DFT results

* C3GeSi3Sn in P3m1: PET-MAD-S 1.6 (machine-learned potential) (remark: doubtful: it includes the strain energy of another functional's geometry) formation energy from the elements 0.23 eV per atom
* LaMnPS in P4/nmm, at p = 4 GPa: DFT (PBEsol) mean density of states in a window of roughly ±0.2 eV centred on E_F 0.497 states/eV per atom, electron spin polarization in an energy window around E_F -2.06 %, max. atomic spin moment m_s 1.603 μB
* wurtzite aluminum arsenide in P63mc: RPBE lowest ω_opt(Γ) (< 0 if imaginary) 73.49 1/cm
* titanium orthosilicate in Pmma, (001) in-plane biaxial strain of +0.75%: PET-OMat-S (machine-learned potential) volume per atom 20.9 Å³/atom
* MgSe2Sn in R-3m: MS2 (remark: doubtful: it includes the strain energy of another functional's geometry) formation energy from the elements -0.81 eV per atom
* bismuth tetroxide in P42/mnm, at p = 2 GPa: DFT (PBEsol) volume per atom 15.2 Å³/atom [measured: BiO2 (P21/m) at ambient pressure: volume 23.80 Å³/atom (298 K, diffraction)]
* Co8Nb2TaTi in R3m: MACE-MPA-0 (machine-learned potential) formation energy from the elements -0.21 eV per atom
* BaB6 in Pm-3m: DFT (PBEsol) (remark: without LO-TO splitting) maximum zone-center phonon frequency (no LO-TO splitting) 1137 1/cm
* Br8SbTa in P2/m: PBE+D3(BJ) cell length a 6.160 Å, unit cell dimension b 7.598 Å, lattice parameter c 6.719 Å, mass density 4.982 g/cc, average nearest-neighbor distance ⟨d_NN⟩ 2.563 Å, lattice parameter β (conventional cell) 93.32 degrees
* anti-CdI2-type tantalum hemicarbide: AM05 (remark: doubtful: it includes the strain energy of another functional's geometry) formation energy from the elements -0.68 eV per atom [measured: formation enthalpy -200 kJ/mol (give or take 0.033, derived from data at 1,740 to 1,900 K, at 298 K, from equilibrium pressures of CO)]
* Cu5La2Ni5 in Amm2, -4.5% (001) biaxial strain, out-of-plane dimension fixed: optB88-vdW computed electronic band gap 0.00 eV
* Ba6MgSc in P-6m2: PET-MAD-S 1.6 (machine-learned potential) formation energy from the elements 0.18 eV per atom
* MoSTe in R3m, +2.4% biaxial strain in the (0001) plane, other dimensions held: vdW-DF-cx (remark: without LO-TO splitting) maximum zone-center phonon frequency (no LO-TO splitting) 396 1/cm
* AuInSb2 in R3m: RPBE+D3 mean density of states in a window of roughly ±0.2 eV centred on E_F 0.620 states/eV per atom, ⟨v_F⟩ 6.020 10⁵ m/s
* F6Pb2Zn in I4/mmm, at p = 7.5 GPa: HSE06@PBE computed electronic band gap 6.18 eV
* CoOPdS in R3m, under uniaxial strain of +1.2% in the [0001] direction: AM05 (remark: doubtful) mean density of states in a window of roughly ±0.2 eV centred on E_F 0.502 states/eV per atom